r²SCAN+SOC gives the (100) surface of YAl2N3 (P21/m) (11.1 Å film) a calculated lowest direct band-gap energy E_dir of 0.376 eV. DFT-PBE predicts that the (11-20) surface of Al3PAs2 (P3m1) (6.0 Å film) has a calculated lowest direct band-gap energy E_dir of 0.460 eV. DFT-PBEsol gives a (10-10) slab of wurtzite InP (10.8 Å film) a calculated lowest direct band-gap energy E_dir of 1.031 eV. In experiments on InP (P63mc), the band gap is 1.42 eV (nanostructure, 300 K, photoluminescence). PBE+D2 gives CdP2SnS6 (R-3) a calculated lowest direct band-gap energy E_dir of 1.453 eV. HSE03 predicts that a sheet of beta-PbO (Pbcm) (1 layer) has a calculated lowest direct band-gap energy E_dir of 3.535 eV. In the lab, bulk PbO (P4/nmm) shows a smallest direct gap of 2.84 eV (300 K, optical absorption). HSE06@PBE gives a (001) slab of scheelite-type ZnCaF4 (11.0 Å film) a calculated lowest direct band-gap energy E_dir of 7.506 eV. HSE06@PBE predicts that the (110) surface of CsTlClI (P4mm) (3.4 Å film) has a calculated lowest direct band-gap energy E_dir of 3.591 eV. HSEsol predicts that a (110) slab of ordered Mg0.75Zn0.25O (P4/mmm) (6.3 Å film) has a calculated lowest direct band-gap energy E_dir of 4.578 eV. DFT-HSE06 gives a (11-20) slab of Zn2MgSe3 (P3m1) (8.1 Å film) a calculated lowest direct band-gap energy E_dir of 3.200 eV. DFT-PBE predicts that ordered Cd0.2Hg0.2Zn0.6S (R3m) has a calculated lowest direct band-gap energy E_dir of 1.062 eV. HSE06@PBE predicts that BN (P-6m2) has a calculated lowest direct band-gap energy E_dir of 5.806 eV. Experiment gives BN (hexagonal (layered), P63/mmc) a smallest direct gap of 6.42 eV (film, 300 K, photocurrent excitation spectroscopy). PBE0@PBE gives a (110) slab of NaH (Fm-3m) (5.1 Å film) a calculated lowest direct band-gap energy E_dir of 4.958 eV. HSE03 predicts that the (110) surface of RbKBrI (P4/mmm) (3.5 Å film) has a calculated lowest direct band-gap energy E_dir of 4.664 eV. GLLB-SC gives ordered W0.5Mo0.5Se2 (C2/m) a calculated lowest direct band-gap energy E_dir of 1.607 eV. Measurements on W0.5Mo0.5Se2 (alloy, P63/mmc) find a smallest direct gap of 1.56 eV (optical absorption at room temperature). PBE+U predicts that the (100) surface of ZrTiO4 (C2/m) (5.1 Å film) has a calculated lowest direct band-gap energy E_dir of 2.710 eV. When bulk ZrTiO4 (alloy, Pbcn) is measured, the band gap is 3.65 eV (diffuse reflectance at room temperature). DFT-r2SCAN gives the (001) surface of rock-salt PbTe (Fm-3m) (19.3 Å film) a calculated lowest direct band-gap energy E_dir of 1.325 eV. Experiment gives bulk PbTe (rocksalt, Fm-3m) a smallest direct gap of 0.32 eV (300 K, direct). PBE0@PBE gives the (110) surface of InGaP2 (Pmn21) (3.6 Å film) a calculated lowest direct band-gap energy E_dir of 1.551 eV. Measurements on bulk Ga0.5In0.5P (alloy, F-43m) find a band gap of 1.9 eV (298 K, direct, random alloy (disordered Ga/In)). PBEsol+D3(BJ) gives wurtzite CdSe a calculated lowest direct band-gap energy E_dir of 0.540 eV. In the lab, it shows a band gap of 1.8 eV (hexagonal). DFT-PBE gives a sheet of Sb2S3 (R-3m) (3 layers) a calculated lowest direct band-gap energy E_dir of 0.382 eV. Measurements on bulk Sb2S3 (Pnma) find a smallest direct gap of 1.72 eV (single crystal, direct, optical absorption). HSE03 gives a (0001) slab of Na3As-type Na3P (17.7 Å film) a calculated lowest direct band-gap energy E_dir of 0.855 eV. DFT-PBE predicts that the (110) surface of cubic SrF2 (Fm-3m) (10.4 Å film) has a calculated lowest direct band-gap energy E_dir of 5.439 eV. HSEsol predicts that GeSb2SeTe3 (R3m) (remark: doubtful: the step to a band edge, which was taken from another method's bands, may not hold here) has a calculated lowest direct band-gap energy E_dir of 0.228 eV. DFT-PBE gives the (010) surface of MgZn2O3 (Imm2) (4.9 Å film) a calculated lowest direct band-gap energy E_dir of 2.207 eV. In experiments on MgZn2O3 (alloy, P63mc), the band gap is 3.99 eV (film, optical transmission). HSE06@PBE predicts that beta-NaS has a calculated lowest direct band-gap energy E_dir of 2.305 eV. PBE+D3(BJ) predicts that a two-dimensional crystal of ordered WS1.5Se0.5 (Pmn21) (3 layers) has a calculated lowest direct band-gap energy E_dir of 1.023 eV. DFT (LDA) predicts that the (11-20) surface of wurtzite AlP (P63mc) (11.7 Å film) has a calculated lowest direct band-gap energy E_dir of 1.766 eV. Measurements on bulk AlP (zincblende, F-43m) find a smallest direct gap of 3.62 eV (300 K, excitonic gap, photoluminescence). DFT-PBEsol gives a (11-20) slab of RbO3Cl (R3m) (9.1 Å film) a calculated lowest direct band-gap energy E_dir of 4.753 eV. DFT-PBEsol predicts that the (010) surface of AlTaO4 (Pbcn) (5.6 Å film) has a calculated lowest direct band-gap energy E_dir of 4.427 eV. DFT (LDA) predicts that a two-dimensional crystal of ordered Hf0.75Ti0.25S2 (P-3m1) (2 layers) has a calculated lowest direct band-gap energy E_dir of 0.507 eV. DFT-HSE06 gives a (11-20) slab of ordered Mg0.2Cd0.4Zn0.4Te (R3m) (4.5 Å film) a calculated lowest direct band-gap energy E_dir of 3.078 eV. GLLB-SC gives Ge (P43212) a calculated lowest direct band-gap energy E_dir of 0.490 eV. vdW-DF-cx gives the (110) surface of NaI (Fm-3m) (4.5 Å film) a calculated lowest direct band-gap energy E_dir of 3.335 eV. As measured, bulk NaI (Fm-3m) has a band gap of 5.9 eV (at an uncertain temperature).